crystal & space group & case & expt. & functional & incompressibility [GPa] \\
\hline
In$_2$NAs & P$\bar{4}$m2 & - & - & DFT (PBEsol) & 83 \\
NbNaS$_2$ & P6$_3$/mmc & - & - & PET-OMAD-S (machine-learned potential) & 77 \\
InAl$_2$Sc & P4/mmm & - & - & PET-OMAD-S (machine-learned potential) & 77 \\
L12 Ni3Sn & Pm-3m & - & - & DFT (PBEsol) & 189 \\
3C-SiC & F$\bar{4}$3m & -1% uniaxial strain along [110] & unstrained SiC (β (cubic), F-43m): bulk modulus 224 GPa & DFT (PBEsol) & 228 \\
fcc Ru & - & - & Ru (P63/mmc): bulk modulus 321 GPa & DFT (PBEsol) & 343 \\
AlGaPSb & P3m1 & - & - & DFT (PBEsol) & 66 \\
MoTiC & I4$_1$md & - & - & r2SCAN meta-GGA & 203 \\
α-Al & - & - & bulk modulus 72 GPa (298 K) & DFT (PBEsol) & 83 \\
AuCu3-type In$_3$Y & - & on the lattice of YSn3 & - & DFT (PBEsol) & 49 \\
layered LiCoO2 & R-3m & at 10 GPa & LiCoO2 (layered rhombohedral (O3), R-3m): bulk modulus 141 GPa (powder, 300 K, high-pressure synchrotron XRD) & DFT (PBEsol) & 204 \\
GaInN$_2$ & R$\bar{3}$m & +2% uniaxial strain along [0001] & - & DFT (PBEsol) & 189 \\